Calculations on In₂ScN₃ (Cmc2₁, No. 36) with PET-OMAD-S+D3(BJ) (machine-learned potential) yield an average volume per atom of 14.7 Å^3/atom.
Calculations on ordered Hg₀.₈Zn₀.₂Se (I-4m2, No. 119) with PET-MAD-S 1.6 (machine-learned potential) yield an average volume per atom of 28.2 Å^3/atom.
Calculations on ZrSi₂O₆ (C222, No. 21) with PET-MAD-S 1.6 (machine-learned potential) yield an average volume per atom of 17.0 Å^3/atom.
With HSEsol, we obtain for Ba₄Ta₂O₉ (P6₃/m, No. 176) ((0001)-plane biaxial strain: +1.2%) a theoretical energy gap of 5.64 eV.
Calculations on NiAs-type PtBi (P63/mmc) with DFT-PBE yield an average volume per atom of 23.6 Å^3/atom. As measured, PtBi (P63/mmc) has a volume of 22.13 Å³/atom (diffraction).
Calculations on LiAuClI (Pmm2, No. 25) with PBE+D3(BJ) yield an average volume per atom of 26.3 Å^3/atom.
With SevenNet-l3i5 (machine-learned potential), we obtain for In₄Al₂N₃As₃ (Cm, No. 8) a heat of formation of -0.11 eV per atom.
With DFT (LDA), we obtain for alpha-Si₃N₄ ((0001) plane strained biaxially by +2.4%, remaining dimensions unchanged) an average in-plane stress (tensile positive) of 12.62 GPa.
Calculations on Ti3AlB (Pm-3m) with SevenNet-0 (machine-learned potential) yield an average volume per atom of 15.3 Å^3/atom.
Calculations on SnMoO5 (P21/m) (+1.6% biaxial strain in the (001) plane) with DFT (LDA) (remark: doubtful) yield a directionally averaged hole effective mass (harmonic mean) of 3.349 m₀.
With r2SCAN+D3(BJ)-ATM, we obtain for BaAl₂ZrO₆ (R32, No. 155) a me* of 1.59 m₀.
Calculations on Mg3GaAlO6 (R3m) with MACE-MPA-0 (machine-learned potential) yield a heat of formation of -2.59 eV per atom.
Calculations on Ni5Ga3 (Cmmm) (-2% uniaxial strain along [001]) with DFT-PBEsol yield an average volume per atom of 11.4 Å^3/atom. Experiment gives unstrained Ni5Ga3 (Cmmm) a volume of 11.92 Å³/atom (diffraction).
With vdW-DF-C09, we obtain for ordered CuIn₀.₅Al₀.₅O₂ (P-3m1, No. 164) a me* of 0.48 m₀.
Calculations on ordered Sn₀.₂₅Ge₀.₇₅Se₀.₇₅Te₀.₂₅ (Pm, No. 6) with rev-vdW-DF2 (remark: doubtful) yield a me* of 0.25 m₀.
With DFT-PBEsol, we obtain for NaInS₂ (Pna2₁, No. 33) a heat of formation of -0.87 eV per atom.